Crystal	Symmetry	Case	expt.	Functional	Remark	Highest phonon wavenumber at q = 0 (without LO–TO splitting) [cm-1]
H	I4/mmm	at 3 gigapascals	H2 (P63/mmc) at ambient pressure: highest zone-centre phonon 4150 cm⁻¹ (coherent Raman spectroscopy of the Q1(0) vibron)	LDA	without LO-TO splitting	4071
F1 I1 O2	Cc	-	-	rVV10	without LO-TO splitting	816
zinc-blende MgSe	-	-0.75% isotropic strain within the (110) plane	-	r2SCAN	without LO-TO splitting	278
Bi2 Ca1 O6	P-31m	-0.5% isotropic strain within the (0001) plane	-	MACE-MPA-0 (machine-learned potential)	without LO-TO splitting	570
Au1 Cs1 Se3	C2/c	[001], [010] shear strain component = +2.4%	unstrained Au1 Cs1 Se3 (C2/c): highest zone-centre phonon 243 cm⁻¹ (powder, far-IR absorption)	r2SCAN	without LO-TO splitting	237
B2 TiCu	Pm-3m	-	-	HSE06	doubtful: a missing or small moment may come from starting with too little spin, or none; without LO-TO splitting	174
Mo1 O12 Y6	R-3	[11-20], [1-100] shear strain component = +4.5%	-	PBEsol	without LO-TO splitting	751
ordered ZnSe0.2Te0.8	Imm2	-	-	r2SCAN	without LO-TO splitting	211
BaSr3O4	Pm-3m	+1% biaxial strain in the (001) plane	-	SevenNet-0 (machine-learned potential)	without LO-TO splitting	283
Al2 Sc3 Zn1	P4/mmm	-1.5% isotropic strain within the (110) plane	-	PBEsol	without LO-TO splitting	300
Mo1 Nb6 Pd1	I4/mmm	-	-	HSE06	without LO-TO splitting	250
spinel Sc2MgSe4	-	-	-	r2SCAN	without LO-TO splitting	299
Ge1 Pb1 Si6	Cm	-	-	HSE06	without LO-TO splitting	485
In6 N8 Si1 Zn1	P-42m	-	-	r2SCAN	without LO-TO splitting	748
ordered In2Sb0.5As2.5	Imm2	-	-	r2SCAN	without LO-TO splitting	221
Al1 Mn1 W1	I4mm	lattice parameters set to CrMnAl values	-	HISS	without LO-TO splitting	473
B1 Cu1 Se1 Te1	Cc	-	-	PBEsol	without LO-TO splitting	557
Ag2 Cu2 S4 Ti1	I-42m	-	-	PET-MAD-S 1.6 (machine-learned potential)	without LO-TO splitting	423
GaAl3SbAs3	R3m	-3.6% uniaxial strain along [1-100], other dimensions held	-	PET-OMAD-S (machine-learned potential)	without LO-TO splitting	371
TiZn2Si	P4/mmm	+1% biaxial strain in the (001) plane	-	r2SCAN	without LO-TO splitting	323
4H-SiC	P63mc	-	SiC (3C (zinc blende), F-43m): highest zone-centre phonon 797.5 cm⁻¹ (292 K, FTIR reflectance)	PBEsol	without LO-TO splitting	908
In1 Ni2	Fd-3m	-	-	r2SCAN	without LO-TO splitting	329
Pd1 Pt3 Zn4	P4/mmm	lattice parameters set to PdAu3Zn4 values	-	HSE06	without LO-TO splitting	173
Cd2 Te3 Zn1	P3m1	-	-	r2SCAN	without LO-TO splitting	178
In2 N1	P63mc	lattice parameters set to Sc2N values	-	HSE12	without LO-TO splitting	358
tetragonal SrMoO4	-	-0.75% isotropic strain within the (001) plane	unstrained SrMoO4 (I41/a): highest zone-centre phonon 888 cm⁻¹ (spontaneous Raman)	r2SCAN	without LO-TO splitting	906
Ba2 Br1 H2 I1	P4mm	-	-	r2SCAN	without LO-TO splitting	843
Br4 Cs1 K2 Rb1	P2/m	lattice parameters set to CsRbK2Cl4 values	-	HSE06	without LO-TO splitting	152
Au2 In1	Cmcm	-	-	PBEsol	without LO-TO splitting	145
CaMgS2O8	P-3m1	-	-	MACE-MPA-0 (machine-learned potential)	without LO-TO splitting	1145
CsBaSbBr6	P312	-	-	PBEsol	without LO-TO splitting	161
Al1 Ga3 In1 N5	R3m	(0001) biaxial strain, ε∥ = +1.6%, ε⊥ = 0	-	PBEsol	without LO-TO splitting	741